{"compound": "hexagonal SiHBr3", "space_group": "P63", "method": "rVV10", "volume [Å³/atom]": 29}
{"compound": "rhombohedral InB6Sb7", "space_group": "R3", "method": "r2SCAN", "volume [Å³/atom]": 20}
{"compound": "hexagonal TiO2", "space_group": "P63/mmc", "system": "at 2 GPa", "method": "PBEsol+U", "volume [Å³/atom]": 24, "experimental value": "TiO2 (P42/mnm) at ambient pressure: volume = 10.41 Å³/atom (diffraction)"}
{"compound": "rhombohedral PbHg2ZnTe4", "space_group": "R3m", "method": "HSE06", "volume [Å³/atom]": 36}
{"compound": "cubic AgYPo2", "space_group": "Fd-3m", "method": "PET-MAD-S 1.6 (machine-learned potential)", "volume [Å³/atom]": 32}
{"compound": "Na2PbI4", "space_group": "P2/m", "method": "HSE06", "volume [Å³/atom]": 40}
{"compound": "tetragonal Co4Pt", "space_group": "I4/m", "system": "spins parallel", "method": "vdW-DF-cx", "volume [Å³/atom]": 11}
{"compound": "rhombohedral Cd3SnPbSe5", "space_group": "R3m", "method": "PBEsol", "volume [Å³/atom]": 24}
{"compound": "tetragonal In9SnBi2", "space_group": "P4/mmm", "system": "-0.5% biaxial strain in the (001) plane", "method": "PBEsol", "volume [Å³/atom]": 27}
{"compound": "Ir4PtNi", "space_group": "Pm", "method": "PBEsol", "volume [Å³/atom]": 14}
{"compound": "monoclinic CdI3", "space_group": "C2", "system": "+0.8% biaxial strain in the (100) plane", "method": "PBEsol", "volume [Å³/atom]": 43}
{"compound": "L12 VRh3", "system": "+1.6% biaxial strain in the (111) plane", "method": "TPSS", "volume [Å³/atom]": 14, "experimental value": "unstrained VRh3 (Pm-3m): volume = 13.66 Å³/atom (diffraction)"}
{"compound": "Ni2PtAl3", "space_group": "P3m1", "system": "-0.5% biaxial strain in the (10-10) plane", "method": "PET-MAD-S 1.6 (machine-learned potential)", "volume [Å³/atom]": 13}
{"compound": "fluorite CaF2", "system": "+0.5% uniaxial strain along [111]", "method": "r2SCAN", "volume [Å³/atom]": 13, "experimental value": "unstrained CaF2 (Fm-3m): volume = 13.59 Å³/atom (diffraction)"}
{"compound": "cubic ScO2", "space_group": "Fm-3m", "method": "r2SCAN", "volume [Å³/atom]": 11}
{"compound": "chalcopyrite CuGaSe2", "system": "-1.6% biaxial strain in the (110) plane", "method": "SevenNet-0 (machine-learned potential)", "volume [Å³/atom]": 22, "experimental value": "unstrained CuGaSe2 (I-42d): volume = 21.76 Å³/atom (293 K, diffraction)"}
{"compound": "Ta8Hg", "space_group": "I4/mmm", "system": "+2.4% uniaxial strain along [110]", "method": "r2SCAN", "volume [Å³/atom]": 18}
{"compound": "B2 BaS", "method": "PBEsol+D3(BJ)", "volume [Å³/atom]": 26, "experimental value": "BaS (Fm-3m): volume = 32.58 Å³/atom (diffraction)"}
{"compound": "hexagonal CaAuBi", "space_group": "P63mc", "system": "+3% biaxial strain in the (0001) plane", "method": "r2SCAN", "volume [Å³/atom]": 27, "experimental value": "unstrained CaAuBi (F-43m): volume = 26.80 Å³/atom (diffraction)"}
{"compound": "orthorhombic NiPdIn2", "space_group": "Pmm2", "system": "-1% biaxial strain in the (001) plane", "method": "PBEsol", "volume [Å³/atom]": 16}
{"compound": "tetragonal MgC2", "space_group": "P42/mnm", "system": "+1.6% biaxial strain in the (001) plane", "method": "r2SCAN", "volume [Å³/atom]": 13}
{"compound": "triclinic C4H10N4Te2", "space_group": "P-1", "system": "at 4 GPa", "method": "rVV10", "volume [Å³/atom]": 10}
{"compound": "triclinic C6H10INO2", "space_group": "P-1", "system": "at 2 GPa", "method": "rVV10", "volume [Å³/atom]": 9, "experimental value": "C6H10INO2 (P-1) at ambient pressure: volume = 10.57 Å³/atom (293 K, diffraction)"}
{"compound": "TlCu2InCl6", "space_group": "R-3", "system": "-2.25% uniaxial strain along [11-20]", "method": "PET-OMat-S (machine-learned potential)", "volume [Å³/atom]": 29}